Calculated properties

crystal	symmetry	case	theory	remark	result	expt.
KNbO3	Pm-3m	-	GW (G0W0@PBE)	-	calculated energy gap 2.26 eV	-
LiV₃Zn₂O₈	C2/m	-	PBE+U	-	net magnetization 0.29 Bohr magnetons per atom	-
Lu2CoAl8	P4/mmm	at 12 GPa	PBEsol	-	unit-cell edge length a 4.001 Å; cell parameter along the c axis 10.57 Å; crystal density 6.128 g/cm^3; mean nearest-neighbour distance 2.618 Å; shortest bond length from Co to its first coordination sphere 2.366 Å; longest Co–X distance (X = first-shell neighbor) 2.366 Å	-
InAlO₃	C2/m	-	HSE06	-	calculated minimum direct band gap 3.859 eV	-
WVO₄	P2/m	+1.5% uniaxial strain along [001], other dimensions held	PBE	-	density of states N(E) averaged over approximately E_F ± 0.4 eV 0.465 states/eV per atom; largest on-site spin moment 1.336 μ_B; energy relative to the unstrained structure 2.413 meV/atom; tension-positive uniaxial stress 4.781 GPa	-
InB2AsBi2	Cm	-	PET-OMAD-S (machine-learned potential)	without LO-TO splitting	highest Γ-point phonon frequency 604 cm-1	-
Nb₂TaN₃	P6̄m2	-	SevenNet-l3i5 (machine-learned potential)	-	volume 10.9 A^3/atom	-
BiSbSe₃	-	freestanding sheet, +1% biaxial strain in its plane	PBEsol	-	valence band maximum below the vacuum level 5.68 eV	-
EuGa₂S₂Se₂	Pm	-1.5% biaxial strain in the (001) plane	PET-OMat-S (machine-learned potential)	-	energy relative to the unstrained structure 2.245 meV/atom; mean in-plane stress (negative in compression) -0.974 GPa	-
CdZnSSe	P3m1	on the lattice of HgZnSSe	HSE06+D3(BJ)	-	calculated minimum direct band gap 1.844 eV	Cd0.5Zn0.5S0.5Se0.5 (wurtzite, P63mc): band gap = 2.43 eV (film, 300 K, optical transmission)
Pb2NiWO6	Fm-3m	-	r2SCAN	-	volume 12.5 A^3/atom	-
Zr4Co7Ge6	Im-3m	+0.8% biaxial strain in the (001) plane	LDA	-	calculated energy gap 0.00 eV	-
Zr₃TaTe₈	P2/m	-	SCAN	doubtful: it includes the strain energy of another functional's geometry	formation energy -0.79 eV per atom	-
Ga2AlN3	P3m1	-2% uniaxial strain along [11-20]	PET-OMat-S (machine-learned potential)	-	volume 11.2 A^3/atom	-
IrCuF₈	Imm2	-1.5% uniaxial strain along [100]	PBEsol	doubtful: the gap is so narrow that the bands may be crossed or inverted	calculated energy gap 0.08 eV	-
ruthenium diboride	Fddd	-	PBE	-	volume 9.0 A^3/atom	RuB2 (Pmmn): volume = 8.97 Å³/atom (diffraction)
cubic perovskite potassium trifluoromagnesate	Pm3̄m	-	PBE	-	crystal density 3.006 g/cm^3; mean nearest-neighbour distance 2.194 Å; unit-cell edge length a 4.051 Å; average distance from the Mg site to its 6 nearest neighbors 2.026 Å	density = 3.15 g/cm³ (perovskite, single crystal, 293 K, bulk density), a = 3.989 Å (cubic perovskite)
Cd2SeTe	P3m1	+2.25% biaxial strain in the (0001) plane, other dimensions held	PBE	-	min. optical phonon freq. at Γ (imag. as negative) 33.08 cm-1	-
MnFeSi	P6₃/mmc	-	MACE-MPA-0 (machine-learned potential)	-	min. optical phonon freq. at Γ (imag. as negative) -149.7 cm-1	-
ordered HgS₀.₅Se₀.₅	P3m1	-	PBE	doubtful: it includes the strain energy of another functional's geometry	formation energy -0.19 eV per atom	-
CsLuS2O8	C2/m	-	PBE	-	effective mass of electrons 0.55 m_e	-
Hg2Zn2S3Se	P3m1	-	SevenNet-0 (machine-learned potential)	-	C44 11.26 GPa; VRH Poisson's ratio 0.371; speed of sound (longitudinal, polycrystalline) 3.477 km/s; transverse elastic wave velocity in the polycrystal 1.576 km/s; Debye characteristic temperature from elastic data 182.6 K	-
WTi₃Si₄	Pmm2	-0.5% uniaxial strain along [001]	PBEsol	-	energy relative to the unstrained structure 0.031 meV/atom; tension-positive uniaxial stress -0.368 GPa	-
ordered In₀.₂₅Ga₀.₇₅N	P4̄m2	-	PBEsol	-	bulk modulus 172 GPa	-
Ge₅C₃	Pm	-	PBEsol	-	density of states N(E) averaged over approximately E_F ± 0.2 eV 0.110 states/eV per atom	-
GeSc₂SeTe₃	Imm2	-0.75% biaxial strain in the (100) plane	PET-OMat-S (machine-learned potential)	-	volume 28.1 A^3/atom	-
MgHgZn₃Te₅	R3m	-	LAK	doubtful: it includes the strain energy of another functional's geometry	formation energy -0.54 eV per atom	-
2H-carborundum	-	+2.25% shear strain between [1-100] and [0001]	LDA	-	calculated energy gap 2.12 eV	unstrained SiC (2H, P63mc): band gap = 3.3 eV (298 K, indirect, approximate)
fct CoPt	-	at 6 GPa	PBEsol	-	ΔV/V_0 -2.203 %	-
Ba₂SrSi₆	P3̄m1	-0.75% biaxial strain in the (10-10) plane	PET-OMAD-S (machine-learned potential)	-	volume 23.7 A^3/atom	-
fluorite-type strontium difluoride	-	at 4 GPa	GW (G0W0@PBE)	-	calculated minimum direct band gap 10.35 eV	-
K₂TaNbO₆	P4/mmm	-	r2SCAN	-	formation energy -2.89 eV per atom	-